formula	space group	functional	remark	result	experimental value
Sr2BiFeO6	P21/c	r2SCAN	-	maximum magnetic moment on an individual atom 3.77 μ_B; spontaneous magnetization 0.00 T; energy of the lowest non-ferromagnetic order relative to the ferromagnetic state -133 meV per magnetic atom	-
platinum dioxide	#205	r2SCAN	-	rigidity modulus 148 GPa; Young's modulus E 379 GPa	-
Y<sub>2</sub>Au<sub>5</sub>In<sub>3</sub>	#166	r2SCAN	-	crystal density 11.92 g/cm³; E<sub>coh</sub> 3.89 eV atom⁻¹; density of states at the Fermi energy 0.41 per eV per atom	-
Al2SiO2N2	Pm	r2SCAN	-	net magnetic moment μ 0.0 μB/atom	-
CsAu	Cmcm	r2SCAN	-	net magnetic moment μ 0.0 μB/atom	-
SrLa<sub>2</sub>FeCrO<sub>7</sub>	#102	r2SCAN+U	-	V/N 13 Å³ per atom	-
Na<sub>3</sub>Cu<sub>2</sub>As<sub>2</sub>	#6	r2SCAN	-	calculated VBM–CBM gap 0.0 eV	-
LuMnGe	#129	r2SCAN	-	crystal density 8.91 g/cm³; decomposition energy (negative if stable) 16 meV/atom; E<sub>coh</sub> 4.47 eV atom⁻¹; density of states at the Fermi energy 0.57 per eV per atom	-
Pd3S4Cl2	C2/m	PET-MAD, harmonic (on a structure that the potential relaxed and DFT didn't)	-	minimum optical mode frequency at Γ from a machine-learning force field (MLFF, imaginary modes negative) 23 cm⁻¹; ω<sub>max</sub>(Γ) (MLIP, no LO-TO splitting) 446 cm⁻¹; lowest phonon frequency at cell-doubling wavevectors from a machine-learning potential (negative if imaginary) 9 cm⁻¹; MLIP minimum phonon frequency ω<sub>min</sub> (negative if imaginary, otherwise 0) 0 cm⁻¹; maximum phonon frequency (machine-learning potential) 451 cm⁻¹; MLIP-predicted mean phonon wavenumber 214 cm⁻¹	-
Sc<sub>4</sub>MgH<sub>6</sub>	#139	r2SCAN	-	formation energy from the elements -0.6 eV atom⁻¹	-
Hg<sub>5</sub>Te<sub>2</sub>Br<sub>12</sub>	#1	r2SCAN+rVV10	-	formation energy from the elements -0.5 eV atom⁻¹	-
KCu<sub>4</sub>S<sub>3</sub>	#123	PBE	-	calculated VBM–CBM gap 0.0 eV	band gap = 0 eV (metallic, no gap)
CsPb<sub>3</sub>(B<sub>3</sub>O<sub>6</sub>)(SO<sub>4</sub>)<sub>2</sub>	#156	r2SCAN+rVV10	-	net magnetic moment μ 0.0 μB/atom	-
CsGaI3	Pm-3m	r2SCAN+rVV10	-	formation energy from the elements -1.0 eV atom⁻¹	-
LiAgPdI<sub>6</sub>	#146	HSE06	-	calculated direct band gap 1.02 eV	-
VFeCoBe	#166	r2SCAN	-	formation energy from the elements -0.2 eV atom⁻¹	-
Ti8Co16Ga3Ge4C2	Fmmm	r2SCAN	-	formation energy from the elements -0.4 eV atom⁻¹	-
ThRh<sub>2</sub>B<sub>2</sub>C	#139	r2SCAN	-	V/N 13 Å³ per atom	-
CuInMo<sub>2</sub>O<sub>8</sub>	#148	r2SCAN	-	net magnetic moment μ 0.0 μB/atom	-
gamma-sodium ferrite	-	r2SCAN+U	-	crystal density 3.31 g/cm³; decomposition energy (negative if stable) 10 meV/atom	NaFeO2 (phase not stated): density = 4.05 g/cm³
BaCuGa<sub>3</sub>N<sub>4</sub>	#8	r2SCAN	-	crystal density 6.65 g/cm³; decomposition energy (negative if stable) 209 meV/atom; E<sub>coh</sub> 4.12 eV atom⁻¹	-
CuVO<sub>3</sub>	#161	r2SCAN	-	V/N 10 Å³ per atom	-
MnTcO<sub>3</sub>	#148	r2SCAN+U	-	V/N 11 Å³ per atom	-
Co<sub>3</sub>Ga<sub>2</sub>Sn	#65	r2SCAN	the magnetic order is undecided	net magnetic moment μ 0.0 μB/atom	-